{"formula": "Mo6IrNi", "sg": "Pm-3", "xc": "r²SCAN", "calculated band gap [eV]": 0.00}
{"formula": "orthorhombic Ti2ZrTaGe4Si4", "sg": "C222", "xc": "GGA-PBEsol", "calculated band gap [eV]": 0.00}
{"formula": "thortveitite-type indium germanate(1 1 0) surface", "sg": "C2/m", "case": "t_film = 10.6 Å", "xc": "HSE06@PBE", "remark": "doubtful: the step to a band edge, which was taken from another method's bands, may not hold here", "calculated band gap [eV]": 3.20, "lab value": "bulk In2Ge2O7 (C2/m): band gap 4.43 eV"}
{"formula": "orthorhombic ordered W0.5Mo0.5HfSe4", "sg": "Pmm2", "xc": "PBE+D3(BJ)", "calculated band gap [eV]": 0.00}
{"formula": "orthorhombic AgInSn(0 1 0) surface", "sg": "Amm2", "case": "t_film = 5.2 Å", "xc": "r²SCAN", "calculated band gap [eV]": 0.00}
{"formula": "2H-tin disulfide", "case": "atomically thin sheet, 5-layer", "xc": "r²SCAN", "calculated band gap [eV]": 1.67, "lab value": "SnS2 (P-3m1): band gap 2.27 eV (monolayer)"}
{"formula": "cubic ordered Al0.75In0.25Sb", "sg": "P-43m", "xc": "HSE06+D3(BJ)", "calculated band gap [eV]": 1.50}
{"formula": "GaAlO3", "sg": "Pmn21", "case": "(100) surface, 10.7 Å film", "xc": "GGA-PBEsol", "remark": "doubtful: the cells may differ in a second way, such as a distortion that only some of them made, so their differences needn't come from the stated change", "calculated band gap [eV]": 2.49, "lab value": "GaAlO3 (alloy, R-3c): band gap 6.45 eV (film, XPS energy-loss onset)"}
{"formula": "silica", "case": "(0001) slab, ca. 7 Å thick, outermost oxygen exchanged for sulfur", "xc": "HSE06@PBE", "calculated band gap [eV]": 4.08}
{"formula": "c-boron arsenide(1 1 0) surface", "case": "t_film = 5.1 Å", "xc": "HSE03", "calculated band gap [eV]": 0.00, "lab value": "BAs (cubic, F-43m): band gap 2.1 eV (single crystal, (110) face, approximate, interior of cleaved surface, p-type, possible tip-induced band bending, scanning tunnelling spectroscopy)"}
{"formula": "monoclinic SnPtS4", "sg": "C2/m", "case": "atomically thin sheet, 2-layer", "xc": "HSE", "calculated band gap [eV]": 1.89}
{"formula": "tetragonal BeCdSn2P4(1 0 0) surface", "sg": "I-4", "case": "t_film = 14.2 Å", "xc": "HSE06@PBE", "calculated band gap [eV]": 0.53}
{"formula": "rhombohedral PbSnTe2(11-20) surface", "sg": "R-3m", "case": "t_film = 9.0 Å", "xc": "HSE", "calculated band gap [eV]": 1.06}
{"formula": "monoclinic AgPS3(1 1 0) surface", "sg": "C2/m", "case": "t_film = 11.3 Å", "xc": "GGA-PBE", "calculated band gap [eV]": 1.48}
{"formula": "NaCl-type indium phosphide(0 0 1) surface", "case": "t_film = 10.9 Å", "xc": "r²SCAN", "calculated band gap [eV]": 0.00, "lab value": "bulk InP (sphalerite, F-43m): band gap 1.35 eV (at Γ)"}
{"formula": "tetragonal hafnium silicon selenide(1 0 0) surface", "sg": "P4/nmm", "case": "t_film = 7.2 Å", "xc": "HSEsol", "calculated band gap [eV]": 0.20}
{"formula": "hexagonal SiPb(11-20) surface", "sg": "P6_3mc", "case": "t_film = 6.6 Å", "xc": "GGA-PBE", "calculated band gap [eV]": 0.00}
{"formula": "orthorhombic ZrPtGe2(1 0 0) surface", "sg": "Pmn2_1", "case": "t_film = 6.2 Å", "xc": "GGA-PBE", "calculated band gap [eV]": 0.00}
{"formula": "L12 Pd3Sn(1 1 1) surface", "sg": "Pm-3m", "case": "t_film = 9.2 Å", "xc": "GGA-PBEsol", "calculated band gap [eV]": 0.00}
{"formula": "Li2SnF6", "sg": "P-31m", "xc": "HSE", "calculated band gap [eV]": 7.75}
{"formula": "rhombohedral AlBN2(11-20) surface", "sg": "R3m", "case": "t_film = 5.7 Å", "xc": "HSE06@PBE", "calculated band gap [eV]": 3.88}
{"formula": "monoclinic zinc selenate(0 0 1) surface", "sg": "P2/c", "case": "t_film = 9.6 Å", "xc": "WC", "remark": "doubtful: the cells may differ in a second way, such as a distortion that only some of them made, so their differences needn't come from the stated change", "calculated band gap [eV]": 2.70}
{"formula": "orthorhombic ordered ThSi0.5Ge0.5(0 1 0) surface", "sg": "Pmc2_1", "case": "t_film = 11.7 Å", "xc": "GGA-PBEsol", "calculated band gap [eV]": 0.00}
{"formula": "monoclinic TiGe2O6", "sg": "C2", "xc": "HSEsol", "calculated band gap [eV]": 5.76}